crystal & space group & case & functional & average volume per atom [A^3/atom] & expt. \\
\hline
Mo2Al & P-3m1 & - & HSEsol & 14.9 & - \\
NiCu & I41/amd & - & DFT-PBEsol & 10.8 & - \\
La2Pd2O5 & P42/m & - & r²SCAN+D3(BJ)-ATM & 14.0 & volume 14.05 Å³/atom (diffraction) \\
Ni2C & Pnnm & - & DFT-PBEsol & 9.2 & - \\
Ca2ZnTe2S & Immm & - & optB88-vdW & 27.2 & - \\
Be2CdZn2S5 & R3m & - & DFT-r2SCAN & 18.5 & - \\
TiMoGe2Si2 & F222 & - & DFT-PBEsol & 14.3 & - \\
Al6N5P & P31m & - & LAK & 11.8 & - \\
In2GaAl3P6 & P31m & - & DFT-PBEsol & 21.9 & - \\
tetragonal scheelite BiVO4 & - & +1% (001) biaxial strain & DFT-PBEsol & 12.7 & unstrained BiVO4 (Pbcn): volume 13.51 Å³/atom (diffraction) \\
Si2CGe & P63mc & -1.5% (0001) biaxial strain & DFT-r2SCAN & 14.9 & - \\
Au2ZnSnSe3S & Cm & - & DFT-HSE06 & 25.3 & - \\
ScAsO3 & R3m & - & DFT (LDA) & 13.9 & - \\
ordered TlOCl0.5Br0.5 & Pmm2 & - & rVV10 & 22.7 & - \\
NiGe2 & Pnnm & - & SevenNet-0 (machine-learned potential) & 16.0 & - \\
RbNa2OCl & P4/mbm & - & PBEsol+D3(BJ) & 21.5 & - \\